MgIrRuMnC (Pmmm, No. 47)
functional: MACE-MPA-0 (machine-learned potential)
remark: not the ground state; without LO-TO splitting
highest zone-center phonon frequency: 524 cm⁻¹

C2N2S2Se (Pnma, No. 62)
functional: rVV10
calculated band gap: 1.8 eV

face-centered cubic Pd
functional: rSCAN
remark: doubtful
density of states within about 0.2 eV of the Fermi level: 2.189 states/eV per atom

Fe5Ge (P-3m1, No. 164)
functional: PBEsol+DMFT
largest lasting moment of a d shell in the paramagnet: 2.265 μB
largest instantaneous moment of a d shell: 2.567 μB

CaNb2O6 (P4/mmm)
functional: LDA
calculated smallest direct gap: 2.030 eV

CaTiSe3 (Pm-3m)
functional: TASK
density of states within about 0.2 eV of the Fermi level: 0.259 states/eV per atom

CsUTiTe5 (Pmma, No. 51), +2.4% equibiaxial strain in (001), other strain components zero
functional: r2SCAN
density of states within about 0.4 eV of the Fermi level: 0.530 states/eV per atom
spin polarisation near the Fermi level: 45.60 %
largest spin moment on one atom: 2.282 μB
mean in-plane stress, positive in tension: 1.140 GPa

HfNbCrN3 (C2/m, No. 12)
functional: r2SCAN
remark: not the ground state
net magnetic moment: 0.4 μB per atom

FeNi2Ag (P4/mmm, No. 123), constrained to the FePd2Ag lattice
functional: PBEsol
density of states within about 0.2 eV of the Fermi level: 0.935 states/eV per atom
mean Fermi velocity: 3.177 10⁵ m/s
spin polarisation near the Fermi level: -62.75 %
largest spin moment on one atom: 2.870 μB
magnetocrystalline anisotropy (positive for an easy axis): -0.087 meV/atom
magnetocrystalline anisotropy per volume (positive for an easy axis): -0.964 MJ/m³

Ta12NiRh3 (Fm-3, No. 202)
functional: r2SCAN
formation energy: -0.3 eV per atom

In2Si2O7 (Fd-3m), at 10 GPa
functional: HSE06
calculated smallest direct gap: 4.637 eV

SiH8 (I-4m2, No. 119), at 2 GPa
functional: rev-vdW-DF2
remark: without LO-TO splitting
highest zone-center phonon frequency: 4288 cm⁻¹

Pb2CdSnTe4 (Fmmm)
functional: r2SCAN
lattice constant a: 9.061 Å
lattice constant b: 9.063 Å
lattice constant c: 12.71 Å
density: 7.357 g/cm³
mean distance to the nearest neighbour: 3.136 Å

InSc4N5 (I4/m, No. 87), +1.5% equibiaxial strain in (001), other strain components zero
functional: PBE0
calculated smallest direct gap: 3.274 eV

Sr2MgCl6 (C2/m, No. 12)
functional: rev-vdW-DF2
remark: doubtful
hole mass (harmonic mean over directions): 2.201 m_e

Co2Zn2CdSn (Amm2, No. 38)
functional: MACE-MPA-0 (machine-learned potential)
remark: without LO-TO splitting
highest zone-center phonon frequency: 242 cm⁻¹

Cs2IrF6 (Fm-3m, No. 225), +3% isotropic strain within the (111) plane
functional: CHGNet 0.3.0 (machine-learned potential)
volume: 22 Å³ per atom
expt.: unstrained Cs2IrF6 (P-3m1): volume = 18.78 Å³/atom (296 K, diffraction)

Sr3Ca3Ge10 (C2, No. 5)
functional: HSE12s
volume: 24 Å³ per atom

InYAl2N4 (P3m1, No. 156), -3% isotropic strain within the (0001) plane
functional: PBEsol
lattice constant a: 3.269 Å
lattice constant c: 11.17 Å
density: 5.036 g/cm³
mean distance to the nearest neighbour: 1.973 Å
shortest distance from Y to its first shell of neighbours: 2.123 Å
longest distance from Y to its first shell of neighbours: 2.261 Å

Sn2Cd3Te5 (R-3m, No. 166), constrained to the Sn2Ge3Te5 lattice
functional: r2SCAN
calculated band gap: 0.0 eV

BaPbGe2O6 (Fm-3m, No. 225)
functional: WC
volume: 12 Å³ per atom

La2Fe2O3S2 (I4/mmm), +1.2% uniaxial strain along [110]
functional: PET-OMat-S (machine-learned potential)
volume: 17 Å³ per atom

Li2YLuS4 (I-4m2, No. 119)
functional: r2SCAN
lattice constant a: 5.375 Å
lattice constant c: 11.06 Å
density: 4.219 g/cm³
mean distance to the nearest neighbour: 2.680 Å

CuFeBr2I2 (P1, No. 1), -1% isotropic strain within the (001) plane
functional: r2SCAN
calculated band gap: 0.8 eV